Q: What does PET-MAD-S 1.6 (machine-learned potential) give for FrKAgAuTe2 (No. 156)?
A: The mean atomic volume is 35.0 Å^3/atom.

Q: What does MVS give for CuCdAlTe3 (No. 8)?
A: The average electron effective mass is 0.34 m₀.

Task: estimate the TASK result for Y2OS2 (No. 129).
Answer: average electron effective mass 0.41 m₀

Task: estimate the GGA-PBEsol result for NbSi7C8 (No. 156).
Answer: mean atomic volume 10.8 Å^3/atom

Q: What does HSE give for Cd2SnO4 (No. 70)?
A: The average electron effective mass is 0.21 m₀.
Experimentally, Cd2SnO4 (alloy, Fd-3m) has an electron mass of 0.33 m_e (film, conductivity).

Q: What does HSEsol give for MoCr3Al2C2 (P3m1) (+0.5% biaxial strain in the (10-10) plane)?
A: The mean atomic volume is 11.2 Å^3/atom.

Q: What does HSEsol give for C18H12N2S2 (No. 2)?
A: The calculated bandgap energy is 0.91 eV.

Q: What does r²SCAN give for Nb5CuAl4 (P4/mmm)?
A: The mean atomic volume is 16.3 Å^3/atom.

Q: What does GGA-PBEsol give for K2Se5 (No. 12)?
A: The calculated smallest valence-to-conduction band gap at the same k-point is 0.810 eV.

Task: estimate the MVS result for HfZrSeO5 (Pm) (-1% uniaxial strain along [010]) (remark: doubtful).
Answer: hole effective mass (harmonic mean over directions) 0.635 m₀

Task: estimate the Stillinger-Weber (force field) result for Hg2Cd2S2TeSe (No. 8) (R3m atomic arrangement).
Answer: mean atomic volume 27.7 Å^3/atom

Task: estimate the LDA result for FePt2Ag (No. 123).
Answer: orbital magnetic moment of the most magnetic element 0.075 Bohr magnetons

Task: estimate the GGA-PBEsol result for VCrFe4 (No. 216) (remark: doubtful).
Answer: incompressibility 201 GPa

Q: What does SG4 give for AgHBr2 (I4/mcm)?
A: The hole effective mass (harmonic mean over directions) is 1.290 m₀.

Q: What does LDA give for C10H10F4N2Zn (No. 14) (remark: doubtful: it includes the strain energy of another functional's geometry)?
A: The ΔEf is -0.58 eV per atom.

Task: estimate the r²SCAN result for W2MoCo2Si4 (No. 156).
Answer: electronic DOS in a window of about ±0.2 eV centered on the Fermi energy 0.288 states/eV per atom, VRH shear modulus G 55.15 GPa, E_Hill 151.5 GPa, c11 263.0 GPa, c12 179.2 GPa and c13 152.7 GPa

Q: What does r²SCAN give for Hf6Co4Cu5Au (No. 38) (pressurized to 12 GPa)?
A: The longest Cu bond length in the first coordination shell is 3.112 Å and the volume strain εV is -6.603 %.

Task: estimate the GGA-PBEsol result for H8Zn3P2O12 (P21/c).
Answer: average electron effective mass 0.43 m₀

Q: What does HSE give for BeZnSn2As4 (I-4)?
A: The calculated bandgap energy is 1.15 eV.

Task: estimate the DSH result for Ag2CdBr2I2 (No. 1).
Answer: calculated smallest valence-to-conduction band gap at the same k-point 4.142 eV

Task: estimate the GGA-PBEsol result for Cu2ZnGeTe4 (No. 82).
Answer: mean atomic volume 26.7 Å^3/atom

Task: estimate the optB88-vdW result for Ta2Ge3 (No. 12).
Answer: calculated bandgap energy 0.00 eV

Task: estimate the r2SCAN+D3(BJ) result for HfSe2 (Pnma).
Answer: cell parameter a 7.110 Å, unit-cell edge length b 4.000 Å, c-axis lattice parameter 8.601 Å, D_calc 9.136 g/cm3, mean NN distance 2.751 Å and minimum Hf–neighbor distance d_min 2.726 Å
When HfSe2 (P-3m1) is measured, the density is 7.46 g/cm³.

Task: estimate the r²SCAN result for zinc-blende HgS.
Answer: energy per atom referenced to the R3m structure -1.75 meV atom⁻¹

Q: What does rVV10 give for COSe (R3m) (on the lattice of COS)?
A: The c33 is 75.85 GPa, the c44 is 4.48 GPa and the VRH Poisson's ratio is 0.299.

Q: What does GGA-PBEsol give for CdHfO3 (No. 148)?
A: The mean atomic volume is 13.0 Å^3/atom.

Q: What does r²SCAN give for Y2CoNi4Si3 (No. 115) (pressurized to 2 GPa)?
A: The calculated bandgap energy is 0.00 eV.

Task: estimate the r2SCAN+D3(BJ) result for Zr3S4Te2 (No. 156) (pressurized to 4.5 GPa).
Answer: electronic DOS in a window of about ±0.2 eV centered on the Fermi energy 0.231 states/eV per atom

Q: What does r²SCAN give for LiTaS3 (No. 62) (+3% biaxial strain parallel to (010))?
A: The average electron effective mass is 0.92 m₀.

Q: What does LDA give for C12H12S4 (No. 14) (pressurized to 3 GPa)?
A: The mean atomic volume is 8.3 Å^3/atom.
Measurements on C12H12S4 (P21/c) at ambient pressure find a volume of 10.66 Å³/atom (296 K, diffraction).

Q: What does r²SCAN give for In3PAs2 (No. 6) (Pm configuration, 50% heteroatomic pairs)?
A: The ΔEf is -0.38 eV per atom.

Q: What does r²SCAN give for MnSO4 (Cmcm) (-1.2% biaxial strain in the (001) plane)?
A: The longest O bond length in the first coordination shell is 1.498 Å and the out-of-plane strain normal to (001) is 1.266 %.